First-principles data

LAK predicts that W2CoAl3 (R-3m) (+3% biaxial strain in the (0001) plane, other dimensions held) has an electronic density of states near the Fermi level (within about 0.2 eV) of 0.291 states/eV per atom. HSE06 gives Zr2NiSi3 (P63/mmc) a formation energy of -0.72 eV/atom. PBEsol predicts that Ni4TiSi3 (Cmm2) has a Debye temperature from elastic constants of 441.6 K. LDA predicts that ZrTeSe4 (C2/m) (-3% biaxial strain in the (100) plane) (remark: doubtful: the gap is so narrow that the bands may be inverted) has a conduction-band effective mass of 0.35 m₀. SG4 gives SrBi2TiO6 (R3, no. 146) (remark: doubtful) a conduction-band effective mass of 1.88 m₀. PBEsol gives Rb2BaZn2S4 (C2/m) a V/N of 28.2 Å3/atom. r²SCAN gives Ti4Ru3Cu (Fmmm, no. 69) a crystallographic density D_x of 8.023 g/cm3, a mean nearest-neighbor separation of 2.652 Å, a lattice constant a of 6.140 Å, a b lattice parameter of 8.672 Å and a c lattice constant of 17.36 Å. HSE06 predicts that LaLuO3 (P2/c, no. 13) has a theoretical band gap E_g of 5.32 eV. Measurements on LaLuO3 (perovskite, Pnma) find an optical gap of 5.6 eV. GFN1-xTB (tight binding) gives Pb3CdSeTe3 (Cm, no. 8) a Hill shear modulus of 28.65 GPa, a Young's modulus (Voigt–Reuss–Hill average) of 75.92 GPa, a Poisson's ratio (Hill) of 0.325, a speed of sound (longitudinal, polycrystalline) of 3.573 km/s, a transverse elastic wave velocity in the polycrystal of 1.819 km/s and a Debye temperature from elastic constants of 198.3 K. rev-vdW-DF2 predicts that Hf5Pb (Cmmm) (on the lattice of Nb5Pb) has a theoretical band gap E_g of 0.00 eV. PET-MAD-S 1.6 (machine-learned potential) predicts that Ga5N2PAs2 (Imm2, no. 44) has a minimum optical phonon frequency ω_min at the Γ point (imaginary modes negative) of 75.78 cm⁻¹. optB88-vdW gives wurtzite LiBr a conduction-band effective mass of 0.40 m₀. r²SCAN gives Ir5GaAl4 (P4/mmm) (+1.5% shear strain between [110] and [001]) a mean nearest-neighbor separation of 2.579 Å, a shortest bond length from Ir to its first coordination sphere of 2.577 Å and a maximum first-shell bond length around iridium of 2.637 Å. rVV10 predicts that Mo4ReS9Te (Cm, no. 8) (-2.4% (001) biaxial strain) has a lattice constant a of 17.73 Å, a b lattice parameter of 3.199 Å, a c lattice constant of 10.10 Å, a crystallographic density D_x of 5.737 g/cm3, a mean nearest-neighbor separation of 2.445 Å and a shortest bond length from Re to its first coordination sphere of 2.414 Å. SOGGA gives Fe3B (I-42m, no. 121) a magnetization M of 1.33 μB/atom. PBEsol gives PuCo2 (Fd-3m, no. 227) (remark: doubtful) a V/N of 13.7 Å3/atom. In experiments on PuCo2 (Fd-3m), the volume is 14.55 Å³/atom (diffraction). HSE06 predicts that MnNiGe (P63/mmc) (spins up-down-up-down) has a magnetization M of 0.00 μB/atom. PET-OMat-S (machine-learned potential) predicts that ordered HfV3Si0.5Ge1.5 (C2, no. 5) (remark: without LO-TO splitting) has a highest-frequency Γ mode without LO–TO splitting of 393 cm⁻¹. r²SCAN gives Co2AlSn (P4/mmm, no. 123) (P4/mmm ordering, 33% unlike pairs) a magnetization M of 0.35 μB/atom. mBEEF gives Sc8Si (I4/mmm) an electronic density of states near the Fermi level (within about 0.2 eV) of 1.630 states/eV per atom. vdW-DF2 predicts that SrScIr2Ga2 (P-3m1, no. 164) has an electronic density of states near the Fermi level (within about 0.2 eV) of 0.390 states/eV per atom, a Hill shear modulus of 28.03 GPa, a Young's modulus (Voigt–Reuss–Hill average) of 74.35 GPa, a C11 of 136.5 GPa, a C12 of 74.56 GPa and a C13 of 40.70 GPa. r²SCAN gives BaSr2Ca3 (P4/mmm) an electronic density of states near the Fermi level (within about 0.2 eV) of 1.424 states/eV per atom. MACE-MPA-0 (machine-learned potential) gives Ca2HfNbSe6 (P4/mmm, no. 123) a V/N of 26.7 Å3/atom. PBEsol gives Ba4Ta2O9 (P63/m) (remark: doubtful) a hole effective mass (harmonic mean over directions) of 2.835 m₀.